Computed values

Compound & Space group & System & experimental value & Theory & Remark & Result \\
\hline
PtO$_{2}$ & - & two-dimensional crystal & - & LDA & - & electron affinity 5.46 eV \\
TiMnTe$_{8}$ & P422 & - & - & HSE & - & total magnetic moment per atom 0.38 μ_B/atom \\
Al4P3As & R3m & - & - & GGA-PBEsol & without LO-TO splitting & highest-frequency Γ mode without LO–TO splitting 454 cm-1 \\
Cs$_{2}$SiH$_{6}$ & Fm$\bar{3}$m & ε_[001] = -1%, uniaxial & - & r²SCAN & doubtful: two programs disagree under PBEsol & reciprocal of the direction-averaged inverse hole effective mass 1.992 m0 \\
Y$_{3}$Rh$_{2}$ZnIn$_{3}$ & P$\bar{6}$2m & - & - & GGA-PBEsol & - & ΔH$_{f}$ -0.67 eV atom⁻¹ \\
Cu$_{4}$CdSi$_{2}$S$_{7}$ & C2 & - & - & r²SCAN & - & ΔH$_{f}$ -0.62 eV atom⁻¹ \\
Ba$_{2}$Au$_{2}$Zn & C2/m & +0.8% isotropic strain within the (001) plane & - & HSE03 & - & atomic volume 31.5 Å³ per atom \\
In$_{4}$GaAs$_{4}$P & R3m & - & - & PET-OMAD-S (machine-learned potential) & - & incompressibility 57 GPa \\
PH3 & Ama2 & - & - & LDA & doubtful: it relaxed to a cell whose proportions differ from the given one's by over 8% & computed E$_{g}$^dir 3.781 eV \\
Fe$_{3}$Pb & P4mm & - & - & GGA-PBEsol & not the ground state; doubtful: it relaxed to a cell whose proportions differ from the given one's by over 8% & D(E) averaged from about 0.4 eV below to about 0.4 eV above E$_{F}$ 1.127 states/eV per atom; maximum atom-resolved spin moment 2.436 Bohr magnetons \\
Ga$_{2}$B$_{2}$NP$_{3}$ & P3m1 & - & - & GGA-PBEsol & - & ΔH$_{f}$ 0.16 eV atom⁻¹ \\
ordered Al$_{0.875}$In$_{0.125}$N & P$\bar{3}$m1 & - & - & GGA-PBEsol & - & threshold energy for strong absorption (10 per micrometer) 4.881 eV; 589 nm reflectivity 18.57 %; index of refraction n for 589 nm light 2.514; imaginary refractive index (589 nm) 0.000; index of refraction n for 193 nm light 3.446; imaginary refractive index (193 nm) 1.278 \\
B3 MgS & - & - & MgS (Fm-3m): volume = 17.61 Å³/atom (diffraction) & HSE & - & atomic volume 22.7 Å³ per atom \\
Au$_{2}$InSn & R$\bar{3}$m & - & - & HSE & - & D(E) averaged from about 0.2 eV below to about 0.2 eV above E$_{F}$ 0.340 states/eV per atom; mean carrier speed at the Fermi energy 14.01 10⁵ m/s \\
CrCo$_{2}$ & Cmcm & -1% isotropic strain within the (001) plane & - & r²SCAN & - & D(E) averaged from about 0.2 eV below to about 0.2 eV above E$_{F}$ 1.055 states/eV per atom; E$_{strain}$ 3.968 meV per atom; average in-plane stress (tensile positive) -6.427 GPa \\
Hf$_{4}$Ta$_{4}$Ti$_{7}$Mn & P$\bar{4}$3m & at the lattice parameters of Hf$_{4}$Ta$_{4}$MnRu$_{7}$ & - & GGA-PBEsol & - & computed band gap E$_{g}$ 0.00 eV \\